First-principles data

RuSi2 (C2/m) by r²SCAN => G-modulus 129 GPa, Young's modulus (Y) 317 GPa
BaCaSiO4 (Pnma) by a calculation of Ce³⁺'s light (r²SCAN+U ΔSCF and a learned potential's force constants) => width of each of the two Ce³⁺ emission bands at 300 K 282 meV
K2TeO4 (Pbcn) by HSE => theoretical lowest direct bandgap 4.05 eV
ordered Ge0.05Si0.95C (P3m1) by r²SCAN+rVV10 => formation energy per atom -0.3 eV atom⁻¹
TlCaPb2SnV3O12 (P-1) by HSE => theoretical bandgap 3.7 eV
dolomite-type SrSn(BO3)2 (R-3) by HSE => theoretical bandgap 5.8 eV
In2Al2C (R-3m) by r²SCAN => crystallographic density Dx 5.94 g/cc, E_hull (compound itself excluded from the hull) 143 meV per atom, energy of cohesion 3.88 eV atom⁻¹, D(EF) 0.24 per eV per atom
C6H5O3N (P21) by r²SCAN+rVV10 => formation energy per atom -0.4 eV atom⁻¹
CrZr31O15N33 (P1) by r²SCAN => bulk modulus B0 206 GPa
BaTe (P63/mmc) by HSE => theoretical bandgap 2.4 eV
Sc6Fe2Al (Immm) by r²SCAN => bulk modulus B0 70 GPa
Ni2VRe2AsO14 (P-31c) by r²SCAN+U+rVV10 => G-modulus 41 GPa, Young's modulus (Y) 102 GPa
Ta2Nb2C3As (P6_3/mmc) by r²SCAN => V/N 13 Å^3/atom
CuAl2-type FeGe2(3 1 2) slab by r²SCAN => work function Φ 4.4 eV
orthorhombic perovskite CdHfO3, H in an interstitial position (H_{i}) by the study of a defect (r²SCAN, against HSE06's band edges) => mid-gap defect formation energy in the most favourable chemical-potential limit -0.02 eV
GaAlO3 (P21/m) by r²SCAN => V/N 10 Å^3/atom
MgGeO3 (C2/m) by r²SCAN => crystallographic density Dx 4.44 g/cc, E_hull (compound itself excluded from the hull) 8 meV per atom, energy of cohesion 5.17 eV atom⁻¹; vs experimental value: MgGeO3 (ilmenite, R-3): density = 4.97 g/cm³
CaV2O6 (C2/m) by r²SCAN => crystallographic density Dx 3.10 g/cc, E_hull (compound itself excluded from the hull) -11 meV per atom, energy of cohesion 5.98 eV atom⁻¹
BiAlO4 (P-421m) by r²SCAN => magnetic moment 0.0 μ_B/atom
HgZn2BeTe4 (I-42m) by an optimally tuned hybrid (PBE-based, with a spin-orbit correction) => theoretical band gap indirectness (E_dir − Eg) from the optimally tuned hybrid 0.00 eV
GaVO4 (C2/m) by HSE => theoretical lowest direct bandgap 3.84 eV
PbPa2O6 (P-31m) by r²SCAN+rVV10 => magnetic moment 0.0 μ_B/atom
AuInO2 (R-3m), (01-15) surface by r²SCAN+rVV10 => surface formation energy 1.2 J m⁻²
Be4AlC2N (P3m1) by r²SCAN => formation energy per atom -0.5 eV atom⁻¹